1. Cd2SSe [R3m, no. 160], +1% biaxial strain parallel to (0001): SevenNet-l3i5 (machine-learned potential) V/N 28.3 A^3/atom
2. InGaSe2 [R3m, no. 160]: optB88-vdW B0 29 GPa
3. IrNiGeSi [Pmn2_1, no. 31]: SevenNet-l3i5 (machine-learned potential) lowest zone-center optical phonon frequency (negative if imaginary) 76.72 cm⁻¹
4. ScCdInO4 [R3m, no. 160]: r²SCAN V/N 13.7 A^3/atom
5. PbSnTe2 [P4/mmm, no. 123], ε_[100] = -0.75%, uniaxial: PET-MAD-S 1.6 (machine-learned potential) (remark: without LO-TO splitting) top zone-centre optical mode 68 cm⁻¹ [lab value: unstrained Pb0.5Sn0.5Te (alloy, cubic rocksalt, Fm-3m): highest zone-centre phonon 29.04 cm⁻¹ (5 K, inelastic neutron scattering)]
6. AuVTe2 [P-3m1, no. 164]: PET-OMat-S (machine-learned potential) (remark: not the ground state) V/N 23.7 A^3/atom
7. α-stannous oxide [P4/nmm, no. 129], +2.4% [001] uniaxial strain, lateral dimensions fixed: DFT-LDA (remark: without LO-TO splitting) top zone-centre optical mode 470 cm⁻¹
8. CsOs2O6 [Fd-3m, no. 227], +3% biaxial strain parallel to (001): GGA-PBEsol DOS within ~0.4 eV of EF 0.624 states/eV per atom, energy difference ΔE with respect to the unstrained lattice 19.69 meV per atom, mean biaxial stress (tension positive) 7.152 GPa
9. ScGaO3 [C2/c, no. 15]: r2SCAN+rVV10 electron effective mass m* 0.47 m_0
10. TiSi2O6 [C2]: GGA-PBE unit cell dimension a 9.473 Å, b-axis length 5.053 Å, c 5.766 Å, density 2.408 g/cm³, mean NN distance 1.653 Å, angle between the a and c axes of the conventional cell 91.18 °
11. Ga4NP3 [R3m, no. 160]: GFN1-xTB (tight binding) C44 33.08 GPa
12. Pd3Ni5Si8 [Cm, no. 8], +3% [001] uniaxial strain, lateral dimensions fixed: GGA-PBE DOS within ~0.4 eV of EF 0.320 states/eV per atom, energy difference ΔE with respect to the unstrained lattice 9.387 meV per atom, σ (uniaxial, tension positive) 7.327 GPa